DFT results

Q: What does DFT (PBEsol) give for Mg2SSe (P-4m2)?
A: The theoretical band gap is 2.71 eV.

Q: What does HSE06@PBE give for rock-salt SrS (Fm-3m) (at 2 GPa)?
A: The theoretical band gap is 3.40 eV.
In the lab, SrS (rock salt, Fm-3m) at ambient pressure shows a band gap of 4.3 eV (indirect).

Q: What does r2SCAN meta-GGA give for cubic cadmium(II) telluride (+3% uniaxial strain along [001])?
A: The theoretical band gap is 1.08 eV.
Experimentally, unstrained CdTe (cubic, F-43m) has a band gap of 1.45 eV.

Task: estimate the HSE06@PBE result for AlBAs2 (No. 115).
Answer: theoretical band gap 1.34 eV

Q: What does DFT (PBE) give for D022 titanium trialuminide (+1.5% biaxial strain in the (001) plane, other dimensions held)?
A: The theoretical band gap is 0.00 eV.
Experiment gives unstrained TiAl3 (phase not stated) a band gap of 0 eV (metallic, no gap).

Q: What does DFT (PBE) give for hexagonal Li3P (P63/mmc)?
A: The theoretical band gap is 0.67 eV.

Q: What does WC give for YCu2In (Fm-3m) (on the lattice of YAg2In)?
A: The theoretical band gap is 0.00 eV.

Q: What does r2SCAN meta-GGA give for NbMoN2 (Pmm2)?
A: The theoretical band gap is 0.00 eV.

Task: estimate the DFT (PBEsol) result for germanium(IV) oxide (No. 141).
Answer: theoretical band gap 2.38 eV
In the lab, GeO2 (rutile, P42/mnm) shows a band gap of 4.68 eV.

Q: What does r2SCAN+D3(BJ) give for LiBGeS4 (No. 82)?
A: The theoretical band gap is 2.98 eV.

Task: estimate the HSE06 hybrid DFT result for GaSc2N3 (No. 164) (on the lattice of Sc2InN3).
Answer: theoretical band gap 1.95 eV

Task: estimate the PBE+D4 result for wurtzite aluminium nitride (No. 186) (-1% biaxial strain in the (0001) plane).
Answer: theoretical band gap 4.46 eV
As measured, unstrained AlN (wurtzite, P63mc) has a band gap of 6.0 eV (300 K).

Task: estimate the GW (G0W0 from PBE) result for zinc-blende ZnSe (No. 216) (+2% biaxial strain in the (001) plane).
Answer: theoretical band gap 2.20 eV
Experimentally, unstrained ZnSe (cubic, F-43m) has a band gap of 2.8 eV.

Task: estimate the r2SCAN meta-GGA result for RbO3I (No. 160).
Answer: theoretical band gap 3.18 eV
Experimentally, RbO3I (R3m) has an optical gap of 4.0 eV (at an unstated temperature).

Task: estimate the PBEsol+SOC result for rock-salt lanthanum monophosphide (No. 225).
Answer: theoretical band gap 0.00 eV

Task: estimate the r2SCAN meta-GGA result for alpha-trimagnesium diantimonide (-1% uniaxial strain along [11-20]).
Answer: theoretical band gap 0.56 eV
Experimentally, unstrained Mg3Sb2 (α, P-3m1) has a band gap of 0.82 eV (298 K).

Q: What does DFT (PBEsol) give for ordered Sc0.5Ga0.5N (No. 166) (at 8 GPa)?
A: The theoretical band gap is 1.33 eV.

Q: What does revPBE+SOC give for Al5RhMo2 (No. 123)?
A: The theoretical band gap is 0.00 eV.

Q: What does DFT (PBEsol) give for luzonite-type InGa3P4 (P-43m)?
A: The theoretical band gap is 1.17 eV.

Task: estimate the HSE06@PBE result for zinc-blende ZnS (No. 216) (-0.75% uniaxial strain along [111]).
Answer: theoretical band gap 3.40 eV
As measured, unstrained ZnS (β, F-43m) has a band gap of 3.54 eV (300 K).

Q: What does B3LYP give for zinc-blende InP (F-43m)?
A: The theoretical band gap is 1.75 eV.
In the lab, it shows a band gap of 1.35 eV (sphalerite, at Γ).

Q: What does HSE06@PBE give for AlBN2 (No. 6)?
A: The theoretical band gap is 2.77 eV.

Task: estimate the PBE0@PBE result for CuAu-ordered Ga2PAs (P-4m2) (+2.25% biaxial strain in the (001) plane).
Answer: theoretical band gap 2.22 eV
Measurements on unstrained Ga2PAs (alloy, F-43m) find a band gap of 2.0 eV (300 K).

Task: estimate the DFT (PBE) result for CaMg2 (P6/mmm).
Answer: theoretical band gap 0.00 eV